Simulation summary

At the GGA-PBEsol level, RhTe2 [Pa-3] shows a formation enthalpy of -0.45 eV atom⁻¹. At the GGA-PBEsol level, gamma''-NbNi3 [I4/mmm] shows a formation enthalpy of -0.32 eV atom⁻¹. When NbNi3 (Pmmn) is measured, the formation enthalpy is -127.2 kJ/mol (powder, calorimetry). At the r²SCAN level, NbTaC [P31m] shows a formation enthalpy of -0.64 eV atom⁻¹. At the r²SCAN level, Zn3CdSe4O12 [P-1] (remark: doubtful: it includes the strain energy of another functional's geometry) shows a formation enthalpy of -1.17 eV atom⁻¹. At the GGA-PBE level, Ga3Al2P5 [Cm] shows a formation enthalpy of -0.53 eV atom⁻¹. At the GGA-PBEsol level, ZrHf [P-6m2] shows a formation enthalpy of 0.00 eV atom⁻¹. At the rVV10 level, SnGeS2 [Pmc21] shows a formation enthalpy of -0.52 eV atom⁻¹. At the MACE-MPA-0 (machine-learned potential) level, Cd4S3Te [R-3m] shows a formation enthalpy of -0.44 eV atom⁻¹.